Simulation summary

| Compound | Space group | Case | Method | Remark | Result | observed |
|---|---|---|---|---|---|---|
| Al5AsSb4 | R3m | - | MACE-MPA-0 (machine-learned potential) | without LO-TO splitting | highest zone-center phonon 318 cm-1 | - |
| TaRh2Zn | P4/mmm | - | HISS | - | bulk modulus 189 GPa | - |
| Ba3STe2 | P-3m1 | - | GGA-PBEsol | - | hole mass (harmonic mean over directions) 0.416 m_e; shear modulus (Hill average) 20.14 GPa; Young's modulus (Hill average) 50.90 GPa; elastic constant C11 60.50 GPa; elastic constant C12 20.02 GPa | - |
| Na3As-type Li3P | - | at p = 3 GPa | r²SCAN | - | theoretical smallest direct gap 2.452 eV | - |
| Zn6SeSTe4 | I222 | -1.6% biaxial strain in the (010) plane | GGA-PBEsol | - | volume 22.5 Å³/atom | - |
| ScCu4In | F-43m | +2.4% [001] uniaxial strain, lateral dimensions fixed | r²SCAN | - | mean distance to the nearest neighbour 2.622 Å; shortest distance from In to its first shell of neighbours 2.912 Å; longest distance from In to its first shell of neighbours 3.062 Å | - |
| BaNbBiO6 | P312 | - | PBEsol+U | - | hole mass (harmonic mean over directions) 2.130 m_e | - |
| TiV3Ru4 | P4/mmm | - | MACE-MPA-0 (machine-learned potential) | - | elastic constant C44 90.03 GPa; Poisson's ratio (Hill average) 0.360; longitudinal speed of sound in a polycrystal 5.956 km/s; transverse speed of sound in a polycrystal 2.787 km/s; elastic Debye temperature 389.1 K | - |
| WIr3 | Pm-3m | - | TM | - | volume 14.4 Å³/atom | WIr3 (P63/mmc): volume 14.35 Å³/atom (diffraction) |
| TaNb3BiN3 | Cm | - | PET-OMAD-S (machine-learned potential) | without LO-TO splitting | highest zone-center phonon 620 cm-1 | - |
| Te | P3121 | +1% uniaxial deformation along [0001] | GGA-PBEsol | doubtful: it relaxed to a cell whose proportions differ from the given one's by over 8%; without LO-TO splitting | highest zone-center phonon 124 cm-1 | unstrained Te (hexagonal (trigonal) tellurium, P3121): highest zone-centre phonon 141.1 cm⁻¹ (Raman) |
| Ru5Ge | P2/m | -1% uniaxial strain along [010] | SOGGA | - | density of states within about 0.2 eV of the Fermi level 1.057 states/eV per atom; energy relative to the unstrained cell 1.103 meV/atom; uniaxial stress, positive in tension -2.526 GPa | - |
| Ni2B | I4/mcm | at p = 1.5 GPa | AM05 | - | theoretical band gap 0.00 eV | Ni2B (I4/mcm) at ambient pressure: band gap 0 eV (metallic, no gap) |
| rutile-type RuO2 | - | biaxial ε∥ = +3%, (110) plane | LDA | - | density of states within about 0.2 eV of the Fermi level 0.626 states/eV per atom; energy relative to the unstrained cell 38.56 meV/atom; mean in-plane stress, positive in tension 19.68 GPa | - |
| 2H-NbSe2 | - | - | r2SCAN+SOC | - | density of states within about 0.2 eV of the Fermi level 0.916 states/eV per atom | - |
| ZnCd2STe2 | C222 | - | r²SCAN | - | formation energy -0.52 eV/atom | - |
| Li7O2Cl3 | I4/mmm | - | vdW-DF3-opt1 | - | theoretical band gap 5.04 eV | - |
| MgHg3S3Se | R3m | - | PET-OMAD-S (machine-learned potential) | - | elastic constant C44 13.32 GPa; Poisson's ratio (Hill average) 0.375; longitudinal speed of sound in a polycrystal 3.378 km/s; transverse speed of sound in a polycrystal 1.512 km/s; elastic Debye temperature 172.7 K | - |
| Cd3STeSe | Cm | - | Stillinger-Weber (force field) | - | bulk modulus 51 GPa | - |
| TaNb2W2Ru | Cmmm | - | HSE | without LO-TO splitting | highest zone-center phonon 232 cm-1 | - |
| V5MoN6 | P-62m | - | optB88-vdW | - | density of states within about 0.4 eV of the Fermi level 0.246 states/eV per atom | - |
| Pd2AgZn | Fm-3m | - | GAM | - | volume 16.3 Å³/atom | - |
| Al5P3BiSb | R3m | +5.4% shear strain between [1-100] and [0001] | AM05 | - | density of states within about 0.2 eV of the Fermi level 0.078 states/eV per atom | - |
| ZnIn2TiO6 | R3 | - | G0W0+BSE | - | binding energy of the lowest direct exciton 0.451 eV; energy of the lowest bright exciton 3.391 eV; refractive index at 589 nm with excitons 2.297 | - |